Q: What does r²SCAN give for YThW2N6 (Imm2)?
A: The modulus of rigidity (G) is 124 GPa and the Young's modulus E is 324 GPa.

Task: estimate the r2SCAN+rVV10 result for CsRbSe (P41).
Answer: ΔE_f -1.20 eV atom⁻¹

Task: estimate the PBE result for CaTe (Cmcm).
Answer: net magnetization 0.00 μB/atom

Task: estimate the PBE result for TlHgF3 (Pm-3m) (compare: mixture).
Answer: DFT-PBE atomic volume 19.58 A^3/atom and energy of formation calculated with the PBE functional -1.535 eV atom⁻¹

Task: estimate the r2SCAN+rVV10 result for KMg4As3 (P4/mmm).
Answer: ΔE_f -0.78 eV atom⁻¹

Q: What does r²SCAN give for ScAlGe (Cmcm)?
A: The net magnetization is 0.00 μB/atom.

Q: What does r²SCAN give for Be3Sc2O3(BO3)2 (R3)?
A: The net magnetization is 0.00 μB/atom.

Task: estimate the r²SCAN result for NbVB4 (Immm) (NM calculation).
Answer: density 6.04 g/cm³, cohesive energy of the solid 6.71 eV atom⁻¹ and DOS at E_F 0.416 per eV per atom

Task: estimate the PBE result for MgGa3 (I4/mmm).
Answer: density 5.15 g/cm³, cohesive energy of the solid 2.43 eV atom⁻¹ and DOS at E_F 0.35 per eV per atom

Q: What does HSE06 give for Li2TeF6 (P31m)?
A: The calculated energy gap is 5.93 eV.

When TiNiGa (P-62m) is measured, the volume is 14.08 Å³/atom (diffraction).
Q: What does r²SCAN give for TiNiGa (P-62m)?
A: The cell volume per atom is 13.6 A^3/atom.

Task: estimate the r²SCAN result for LuCuB5O10 (Ibam).
Answer: calculated energy gap 1.76 eV

Task: estimate the HSE06 result for MgIn2S4 (R-3m).
Answer: calculated energy gap 2.06 eV

Task: estimate the r²SCAN result for Ni8MnS8 (Fm-3m).
Answer: ΔE_f -0.51 eV atom⁻¹

Q: What does r²SCAN give for ThCo2Sn2 (P4/nmm)?
A: The B_0 is 106 GPa.

Q: What does PBE give for Ag2SiSe3 (Cmc21)?
A: The ΔE_f is -0.26 eV atom⁻¹.

Q: What does r²SCAN give for Li2CuF4 (C2/c)?
A: The cell volume per atom is 10.3 A^3/atom.

Task: estimate the r²SCAN result for BaCu5CdP2 (P4/mmm).
Answer: ΔE_f -0.39 eV atom⁻¹

Q: What does r²SCAN give for NaFe3O2N2 (Pc)?
A: The net magnetization is 0.00 μB/atom.

Q: What does r²SCAN give for LiSr2Nb3O10 (I-4m2)?
A: The ΔE_f is -3.04 eV atom⁻¹.

Q: What does r2SCAN+U give for Mn2GeO4 (Imma)?
A: The maximum local moment m_max is 4.23 Bohr magnetons, the saturation magnetic polarisation J_s is 0.00 T and the energy advantage of parallel spin alignment over the best alternative arrangement is -50 meV per magnetic atom.

Q: What does PBE force theorem, Monte Carlo give for Y2Co15Al2 (R-3m) (transition: Curie)?
A: The Curie temperature T_C from force-theorem exchange parameters is 857 K.

Task: estimate the r²SCAN result for Li2CaYbBi2 (P-3m1).
Answer: ΔE_f -0.90 eV atom⁻¹

Q: What does r²SCAN give for IrInSn (P4/nmm) (no spin)?
A: The cell volume per atom is 21.4 A^3/atom.